| formula | space group | case | method | remark | result | measured |
|---|---|---|---|---|---|---|
| Ta<sub>4</sub>Ti<sub>2</sub>C<sub>3</sub> | P31m | - | r²SCAN+SOC | - | mean density of states in a window of roughly ±0.2 eV centred on E<sub>F</sub> 0.690 states/eV per atom | - |
| rubidium auride | Fm-3m | fixed CsAu cell | LC-ωPBE | without LO-TO splitting | highest-frequency Γ mode without LO–TO splitting 45 cm-1 | - |
| Mg<sub>3</sub>ZnS<sub>3</sub>Se | P3m1 | - | M06-SX | - | calculated band gap 3.5 eV | - |
| Ti3Co | Immm | +3% shear strain between [100] and [001] | MEAM (force field) | doubtful: it relaxed to a cell whose proportions differ from the given one's by over 8% | E<sub>strained</sub> − E<sub>unstrained</sub> 3.049 meV atom⁻¹; shear stress 2.160 GPa | - |
| ZrSSe | P6<sub>3</sub>mc | - | rVV10 | - | average volume per atom 25 Å³ per atom | - |
| Mg<sub>2</sub>Cd<sub>5</sub>Te<sub>7</sub> | Imm2 | - | PET-OMat-S (machine-learned potential) | - | enthalpy of formation -0.6 eV atom⁻¹ | - |
| CaIrGe<sub>2</sub> | R-3m | - | DFT (r2SCAN) | - | mean density of states in a window of roughly ±0.2 eV centred on E<sub>F</sub> 0.551 states/eV per atom; Fermi-surface average of v<sub>F</sub> 4.406 10⁵ m/s | - |
| CuRhO<sub>2</sub> | R-3m | fixed CuGaO<sub>2</sub> cell | DFT-PBEsol | doubtful: a control may not isolate what it is meant to, or may not be quite as described | average nearest-neighbor distance 1.858 Å | - |
| Li<sub>2</sub>TlAsBr<sub>6</sub> | R-3 | fixed Li<sub>2</sub>TlSbBr<sub>6</sub> cell | DFT-PBEsol | without LO-TO splitting | highest-frequency Γ mode without LO–TO splitting 265 cm-1 | - |
| Ag<sub>3</sub>AuAl<sub>4</sub> | P4/mmm | - | PET-OMat-S (machine-learned potential) | - | average volume per atom 17 Å³ per atom | - |
| cesium arsenate | P6<sub>3</sub> | - | DD-PBE0+SOC | - | calculated band gap 6.2 eV | - |
| cesium magnesium bromide | P6<sub>3</sub>/mmc | - | hybrid DFT (HSE06) | - | density 3.856 g cm⁻³; average nearest-neighbor distance 2.914 Å; length of lattice vector a 7.761 Å; c 6.554 Å; avg. NN distance at the Br site (2 neighbors) 2.672 Å | - |
| Cd3ZnO4 | R3m | - | PBE0+SOC | - | calculated direct band gap 1.776 eV | Cd3ZnO4 (alloy, Fm-3m): optical gap 2.8 eV |
| Fe<sub>2</sub>Co<sub>3</sub>Ge | P-3m1 | -3% [0001] uniaxial strain | PBEsol+SOC | - | mean density of states in a window of roughly ±0.2 eV centred on E<sub>F</sub> 0.865 states/eV per atom; max. atomic spin moment m<sub>s</sub> 2.773 μ_B; largest single-atom μ<sub>orb</sub> (magnitude) 0.063 μ_B | - |
| chalcopyrite CuBSe<sub>2</sub> | I-42d | -3% [110] uniaxial strain | DFT (r2SCAN) | without LO-TO splitting | highest-frequency Γ mode without LO–TO splitting 594 cm-1 | - |
| Sc3RhGa2 | P4/mmm | - | mBEEF | doubtful: the cell isn't fully relaxed | mean density of states in a window of roughly ±0.2 eV centred on E<sub>F</sub> 0.455 states/eV per atom | - |